DFT results

Formula, Symmetry, experimental value, Theory, Remark, Average volume per atom [A^3/atom]
rhombohedral PtNiS₂, "R3m, rhombohedral", -, rev-vdW-DF2, -, 16.3
trigonal ZrSn₃Se₈, "P3̄m1, trigonal", -, PET-OMat-S+D3(BJ) (machine-learned potential), -, 25.5
pyrite CoS₂, -, "volume = 14.16 Å³/atom (295 K, diffraction)", PET-OMat-S (machine-learned potential), -, 14.0
hexagonal WC, "P6̄m2, hexagonal", volume = 10.38 Å³/atom (diffraction), PBE, -, 10.5
hexagonal SrAlSn, "P6₃/mmc, hexagonal", -, r²SCAN, -, 28.8
cubic MnTe, "Fm3̄m, cubic", MnTe (P63/mmc): volume = 26.62 Å³/atom (diffraction), PET-OMat-S (machine-learned potential), not the ground state, 23.9
tetragonal CoNiAl₂, "P4/mmm, tetragonal", -, PBEsol, -, 11.5
orthorhombic TaMoCo₆, "Amm2, orthorhombic", -, MACE-MPA-0 (machine-learned potential), -, 11.9